Calculated properties

Crystal	Symmetry	System	Theory	Remark	Result	experiment
PbO2	P42/mnm	on the lattice of NaO2	GGA-PBEsol	-	mean nearest-neighbour (NN) spacing 1.909 Å; ⟨d⟩ from the Pb site to its 6 NNs 2.316 Å	-
Ag5 Cu1 In2	Pmm2, orthorhombic	under +5.4% shear between [100] and [001]	GGA-PBE	-	mean nearest-neighbour (NN) spacing 2.858 Å; minimum first-shell distance around Ag 2.857 Å; largest Ag–ligand distance in the first coordination shell 3.055 Å	-
As1 Ga2 P1	P-4m2, tetragonal	in the unit cell of Al2PAs	GGA-PBE	-	mean nearest-neighbour (NN) spacing 2.425 Å; ⟨d⟩ from the Ga site to its 4 NNs 2.433 Å	-
Co2 Ni1 Si6	P-3m1, trigonal	-1.5% (0001) biaxial strain, out-of-plane dimension fixed	GGA-PBEsol	-	mean nearest-neighbour (NN) spacing 2.268 Å; minimum first-shell distance around Ni 2.290 Å; largest Ni–ligand distance in the first coordination shell 2.347 Å	-
S1 Se1 W1	P-6m2, hexagonal	in the unit cell of ReSSe	PBE+D3(BJ)	-	mean nearest-neighbour (NN) spacing 2.464 Å; ⟨d⟩ from the W site to its 6 NNs 2.464 Å	-
I3 Sb1	-	two-dimensional structure, under an in-plane biaxial strain of +0.8%	r²SCAN	-	mean nearest-neighbour (NN) spacing 3.044 Å; vertical distance between the top and bottom atoms 3.535 Å; minimum first-shell distance around Sb 3.044 Å; largest Sb–ligand distance in the first coordination shell 3.044 Å	-
Si11 Sn1	P3m1, trigonal	-2.25% (0001) biaxial strain, out-of-plane dimension fixed	r²SCAN	-	mean nearest-neighbour (NN) spacing 2.343 Å; minimum first-shell distance around Si 2.325 Å; largest Si–ligand distance in the first coordination shell 2.565 Å	-
La2 Lu1 O6 Y1	P3m1, trigonal	-3% (0001) biaxial strain, out-of-plane dimension fixed	GGA-PBEsol	-	mean nearest-neighbour (NN) spacing 2.265 Å; minimum first-shell distance around Lu 2.160 Å; largest Lu–ligand distance in the first coordination shell 2.164 Å	-
cubic perovskite SrTiO3	-	+1.6% (001) biaxial strain, out-of-plane dimension fixed	GGA-PBE	-	mean nearest-neighbour (NN) spacing 2.151 Å; minimum first-shell distance around O 1.971 Å; largest O–ligand distance in the first coordination shell 2.002 Å	-
C1 Ge2 O6	C2, monoclinic	+1.6% (001) biaxial strain, out-of-plane dimension fixed	GGA-PBEsol	-	mean nearest-neighbour (NN) spacing 1.551 Å; minimum first-shell distance around C 1.397 Å; largest C–ligand distance in the first coordination shell 1.401 Å	-
Hf1 Si4 W1 Zr2	Pm, monoclinic	-3% strain along the [010] axis, no transverse cell relaxation	GGA-PBEsol	-	mean nearest-neighbour (NN) spacing 2.507 Å; minimum first-shell distance around Hf 2.664 Å; largest Hf–ligand distance in the first coordination shell 2.849 Å	-
Al1 In2 P1 Sb2	I-4m2, tetragonal	in the unit cell of In2AlAsSb2	GGA-PBEsol	-	mean nearest-neighbour (NN) spacing 2.660 Å; ⟨d⟩ from the P site to its 4 NNs 2.626 Å	-
O4 Ti1 V1	I-4m2, tetragonal	under +2.25% shear between [110] and [001]	GGA-PBE	-	mean nearest-neighbour (NN) spacing 1.921 Å; minimum first-shell distance around Ti 1.931 Å; largest Ti–ligand distance in the first coordination shell 2.023 Å	-
Ag1 N1 O3	R-3c, rhombohedral	in the unit cell of NaNO3	r²SCAN	-	mean nearest-neighbour (NN) spacing 1.483 Å; ⟨d⟩ from the Ag site to its 6 NNs 2.363 Å	-
PbO	-	sheet	r²SCAN	-	mean nearest-neighbour (NN) spacing 2.219 Å; vertical distance between the top and bottom atoms 2.762 Å; unit-cell parameter a 3.517 Å	-
α-PbO2-type SnO2	Pbcn, orthorhombic	-	GGA-PBEsol	doubtful	mean nearest-neighbour (NN) spacing 2.038 Å; cell length c 5.240 Å; ⟨d⟩ from the Sn site to its 7 NNs 2.238 Å	a = 4.714, b = 5.727, c = 5.214 Å (powder, X-ray diffraction, on the paper's own axes)